## beta-indium monoselenide [P63/mmc, No. 194], ultrathin sheet, 1L
r2SCAN+D3(BJ)-ATM+SOC results
ionization potential: 6.20 eV

## monoclinic zirconia, (0 0 1) surface plane, t_film = 10.4 Å
HSE06@PBE results
ionization potential: 8.25 eV

## Ta2O5, (010) film, about 13 Å thick
DFT-PBE results
ionization potential: 5.60 eV

## BiSb3O4Br4, sheet
DFT-PBEsol results
remark: doubtful
ionization potential: 6.53 eV

## RbKS3 [Cmc21], (100) surface, 7.4 Å film
HSE06@PBE results
ionization potential: 5.21 eV

## zinc diphosphide (ZnP2), (001) surface slab, ≈14 Å thick, P → Sb substitution at the outermost P sites
revTPSS results
ionization potential: 4.41 eV

## chalcopyrite copper indium diselenide, (1 1 0) surface plane, t_film = 6.1 Å
DFT (LDA) results
ionization potential: 5.34 eV
experiment: CuInSe2 (I-42d): ionisation energy 5.65 eV (single crystal, (011) face, photoelectron spectroscopy)

## orthorhombic zirconium titanate (ZrTiO4) [Pmc21, No. 26], (1 1 0) surface plane, t_film = 3.6 Å
DFT-PBEsol results
ionization potential: 7.43 eV

## zinc blende gallium nitride, (1 1 0) surface plane, t_film = 11.3 Å
DFT-r2SCAN results
ionization potential: 5.92 eV
experiment: GaN (P63mc): ionisation energy 7.5 eV (p-type; sum of electron affinity and band gap)

## trigonal MoSeTe [P-3m1, No. 164], ultrathin sheet, 3-layer stack
rev-vdW-DF2 results
remark: doubtful
ionization potential: 5.14 eV

## orthorhombic germanium monosulfide, ultrathin sheet, 1L
PBE0@PBE results
ionization potential: 5.65 eV
experiment: GeS (orthorhombic (GeS-type, Pnma)): ionisation energy 5.7 eV (photoemission)

## rutile germanium dioxide, (0 0 1) surface plane, t_film = 4.4 Å
HSE06@PBE results
ionization potential: 8.38 eV

## wurtzite zinc telluride, (10-10) surface plane, t_film = 15.1 Å
PBE0@PBE results
ionization potential: 6.09 eV
experiment: ZnTe (F-43m): ionisation energy 5.79 eV

## trigonal HgZnSeTe [P3m1, No. 156], (11-20) surface plane, t_film = 6.5 Å
vdW-DF-cx results
ionization potential: 5.59 eV

## rhombohedral In2GaAl2P5 [R3m, No. 160], (11-20) surface plane, t_film = 8.0 Å
LAK results
ionization potential: 5.86 eV

## monoclinic HZO (HfZrO4) [P21/m, No. 11], (0 1 0) surface plane, t_film = 7.2 Å
HSE06@PBE results
ionization potential: 7.17 eV